r2SCAN+rVV10 predicts that Ge1 Sr2 Zn3 (space group Fmmm, no. 69) has a magnetic moment per atom of 0.00 μ_B/atom. r2SCAN predicts that V2Mn3Ga (space group Cmmm) has a highest magnetic moment on any atom of 3.19 μB, a saturation magnetization of 0.60 T and a modulus of the electron spin polarization P(E<sub>F</sub>) of 34 %. r2SCAN predicts that kotoite-type trinickel diborate has a heat of formation of -1.81 eV atom⁻¹. r2SCAN+U predicts that Li4 Mn3 O16 Ti5 (space group P2<sub>1</sub>, no. 4) has a theoretical lowest direct bandgap of 1.99 eV. HSE06 predicts that PbSb2O6-type SrSb2O6 (space group P-31m) has a theoretical E<sub>gap</sub> of 4.79 eV. Measurements on it find a band gap of 5.0 eV (powder, optical). r2SCAN+U predicts that cryolite-type trisodium hexafluorochromate has a G-modulus of 28 GPa and a Young's modulus of 72 GPa. r2SCAN0 predicts that Mg15 O32 Si8 Ti1 (space group R-3m, no. 166) has a theoretical E<sub>gap</sub> of 3.67 eV. r2SCAN predicts that the (101) surface of Al3 Ta1 Ti4 (space group I4/mcm, no. 140) has a surface energy of 2.05 J m-2. HSE06 with spin-orbit coupling where it matters, at 300 K predicts that Cu2CdGeSe2S2 (space group C2) has a valence-band DOS effective mass m<sub>d</sub>* from HSE06 of 0.79 m0. r2SCAN gives Pd15SnB8 (space group Cm) a magnetic moment per atom of 0.00 μ_B/atom. r2SCAN gives the (001) surface of Cu1 Si1 (space group Immm, no. 71) a WF of 3.99 eV. r2SCAN predicts that F3 Tl1 Zn1 (space group P6<sub>3</sub>/mmc, no. 194) has a magnetic moment per atom of 0.00 μ_B/atom.